Computed values

DFT-LDA run on PdCo2Si6 (space group P-3m1), (10-11) slab, 6.2 Å thick film finished: mean nearest-neighbour (NN) spacing = 2.275 Å, film thickness t from the outermost nuclear positions = 4.659 Å, shortest interatomic contact = 2.218 Å
r2SCAN+SOC run on MoRu3 (space group P63/mmc), vanadium on the Mo site, doped with 25% vanadium finished: DOS near E_F (about ±0.4 eV) = 0.995 states/eV per atom
PW91 run on Sr2ZrSnO6 (space group I4/m) finished: computed widest gap in the density of states around E_F = 3.677 eV, computed gap between the highest occupied and lowest unoccupied levels = 3.677 eV
DFT (PBE) run on HfZrSi2O8 (space group I-4) (remark: doubtful: it includes the strain energy of another functional's geometry) finished: E_f = -3.09 eV per atom
DFT-LDA run on InGa2As3 (space group Imm2), (100) slab, 8.1 Å thick film finished: mean nearest-neighbour (NN) spacing = 2.454 Å, film thickness t from the outermost nuclear positions = 6.730 Å, shortest interatomic contact = 2.414 Å
MACE-MPA-0 (machine-learned potential) run on HfWN2 (space group P-6) finished: average volume per atom = 11.6 Å3/atom
DFT (PBEsol) run on Fe3Co (space group Cmmm), (010) slab, 4.0 Å thick film finished: γ_surf = 2.68 J/m^2
DFT (PBEsol) run on TiPdAlAs (space group Pmn21), Zn on the Pd site (Zn_Pd), doped with 12.5% zinc finished: DOS near E_F (about ±0.4 eV) = 0.735 states/eV per atom
DFT (PBEsol) run on Hf6C5 (space group C2/m), Cl substituting for C (site 1 of 3), 6.67% Cl finished: lattice parameter a = 5.668 Å, length of lattice vector b = 9.854 Å, unit-cell parameter c = 5.669 Å, mean distance between the dopant and its 6 nearest neighbours = 2.474 Å, ΔV/V (per-atom volumes) = 1.771 %
DFT (r2SCAN) run on NaAlSi (space group P4/nmm), (100) slab, 8.1 Å thick film finished: conduction band minimum below the vacuum level = 3.22 eV
HSE06@PBE run on W2MoS6 (space group Cm), sheet, 2 layers finished: computed bandgap energy = 1.87 eV
DFT (PBE) run on NaAlSSe (space group R3m), (11-20) slab, 5.4 Å thick film finished: ionization potential (IP) = 4.55 eV
DFT-LDA run on KRbWCl6 (space group F-43m) (remark: doubtful: the cell and its end members may not have kept one structure) finished: E_mix (ref. Rb2WCl6 and K2WCl6, both Fm-3m) = 0.897 meV per atom
HSE06@PBE run on high-pressure rhombohedral KO3Cl, (11-20) slab, 8.6 Å thick film finished: computed bandgap energy = 6.73 eV; vs lab value: bulk KO3Cl (P21/m): band gap = 8.0 eV (reflection and photoemission yield spectra)
DFT (PBE) run on HfW2TiO8 (space group Cmmm), (010) slab, 10.3 Å thick film (remark: doubtful: it includes the strain energy of another functional's geometry) finished: γ_surf = 0.96 J/m^2
DFT-LDA run on ordered Cs0.5K1.5Se3 (space group Cm) finished: E_f = -0.83 eV per atom
r2SCAN+D3(BJ) run on BiSbSeTe2 (space group R3m), nanosheet, 2L (remark: doubtful) finished: conduction band minimum below the vacuum level = 4.38 eV
MS2 run on wurtzite GaP, (11-20) slab, 3.9 Å thick film finished: computed bandgap energy = 2.22 eV; vs lab value: GaP (wurtzite, P63mc): band gap = 2.13 eV (nanostructure, 4 K)
DFT (PBE) run on Cu2NiO4 (space group Imma) finished: average distance d_avg from Cu to the 4 nearest atoms = 1.955 Å
DFT (PBEsol) run on anti-rutile Ti2N, (001) slab, 7.5 Å thick film finished: DOS near E_F (about ±0.2 eV) = 0.931 states/eV per atom
PBE+D3(BJ) run on In3AlO6 (space group R3), neutral Cu interstitial, 40-atom cell, from the pure elements (remark: doubtful: it includes the strain energy of another functional's geometry) finished: formation enthalpy = 3.51 eV
DFT (PBEsol) run on Ag5Pb2O6 (space group P-31m), Ga substituting for Pb, 1 in 4 finished: DOS near E_F (about ±0.4 eV) = 0.077 states/eV per atom
DFT (PBE) run on InGaO3 (space group R-3), (0001) slab, 4.8 Å thick film finished: γ_surf = 1.09 J/m^2
DFT (PBE) run on NiCu3 (space group R-3m), (11-20) surface, 6.2 Å film (remark: doubtful: the cells may be in different spin or electronic states, so their differences needn't come from the stated change) finished: workfunction = 4.30 eV
PBE+D3(BJ) run on NbWTe4 (space group Pmn21), sheet, 2 layers finished: workfunction = 4.72 eV
DFT (PBEsol) run on TiVSi4 (space group P2/c) finished: computed bandgap energy = 0.00 eV
DFT (PBEsol) run on LiTaO3 (space group Cmcm), (100) slab, 9.9 Å thick film finished: conduction band minimum below the vacuum level = 4.27 eV
DFT (r2SCAN) run on B4N3P (space group Cm) finished: E_f = -0.68 eV per atom
DFT (PBE) run on Hg2Zn2Se2TeS (space group R3m), (11-20) surface, 8.6 Å film finished: computed bandgap energy = 1.05 eV
DFT (r2SCAN) run on VPt2Si3 (space group Pmc21), neutral V-on-Si antisite (9-fold site), 24-atom cell, from the pure elements (remark: doubtful: it includes the strain energy of another functional's geometry) finished: formation enthalpy = 1.28 eV
DFT (PBE) run on zinc-blende SiC, (110) slab, H-capped slab of thickness 10.8 Å finished: distance between the slab's top and bottom atomic planes, not counting H = 9.259 Å, shortest distance between non-H atoms = 1.875 Å
WC run on LiSbSeS (space group Cc) finished: computed bandgap energy = 0.00 eV